Calculated properties

Task: estimate the PBEsol result for Ge7Si (Cm, #8) (shear strain of +4.5% between the [100] and [010] directions) (remark: without LO-TO splitting).
Answer: top optical phonon 381 cm⁻¹

Q: What does rVV10 give for Mo2WSe2Te4 (P3m1, #156) (+2% (0001) biaxial strain, out-of-plane dimension fixed) (remark: without LO-TO splitting)?
A: The top optical phonon is 273 cm⁻¹.

Task: estimate the HSE06 result for the Lu-Cu-In compound LuCu4In (F-43m, #216) (+2.4% (001) biaxial strain) (remark: without LO-TO splitting).
Answer: top optical phonon 251 cm⁻¹

Task: estimate the SevenNet-l3i5 (machine-learned potential) result for BaCo2Sn2 (I4/mmm) (on the lattice of BaIr2Sn2) (remark: without LO-TO splitting).
Answer: top optical phonon 176 cm⁻¹

Task: estimate the PBEsol result for NaAlO2 (sodium aluminum oxide) (I-42d, #122) (remark: without LO-TO splitting).
Answer: top optical phonon 797 cm⁻¹

Task: estimate the Stillinger-Weber (force field) result for HgCd3SeTe3 (R3m, #160) (remark: without LO-TO splitting).
Answer: top optical phonon 234 cm⁻¹

Q: What does PBEsol give for Sc3Al2N5 (scandium aluminum nitride) (R-3m, #166) (remark: without LO-TO splitting)?
A: The top optical phonon is 733 cm⁻¹.

Q: What does PBEsol give for Ni3SbSn2 (P6/mmm, #191) (remark: without LO-TO splitting)?
A: The top optical phonon is 250 cm⁻¹.

Task: estimate the PET-OMat-S (machine-learned potential) result for B1 GaN (+4.5% (110) biaxial strain) (remark: without LO-TO splitting).
Answer: top optical phonon 166 cm⁻¹
When unstrained GaN (F-43m) is measured, the highest zone-centre phonon is 552 cm⁻¹.

Task: estimate the LDA result for Al4NAs2Sb (I-4, #82) (remark: without LO-TO splitting).
Answer: top optical phonon 565 cm⁻¹

Task: estimate the PBEsol result for SbNO (P-4, #81) (remark: without LO-TO splitting).
Answer: top optical phonon 780 cm⁻¹

Task: estimate the r2SCAN result for the Zr-Ta-Ru-Al compound Zr2TaRu6Al3 (Cmmm, #65) (at the lattice parameters of Zr2TaRu6In3) (remark: without LO-TO splitting).
Answer: top optical phonon 298 cm⁻¹

Task: estimate the HISS result for Sr6AsN (C2/m, #12) (uniaxial [100] strain of -3%) (remark: without LO-TO splitting).
Answer: top optical phonon 292 cm⁻¹

Task: estimate the r2SCAN result for CuLiAuPSe4 (I-4, #82) (uniaxial [001] strain of +1%) (remark: without LO-TO splitting).
Answer: top optical phonon 384 cm⁻¹

Q: What does PBEsol give for the Pd-In compound Pd3In (Pm-3m, #221) (uniaxial [110] strain of -1.6%) (remark: without LO-TO splitting)?
A: The top optical phonon is 210 cm⁻¹.

Q: What does r2SCAN+D3(BJ) give for Bi2O2BrI (P4mm, #99) (remark: without LO-TO splitting)?
A: The top optical phonon is 462 cm⁻¹.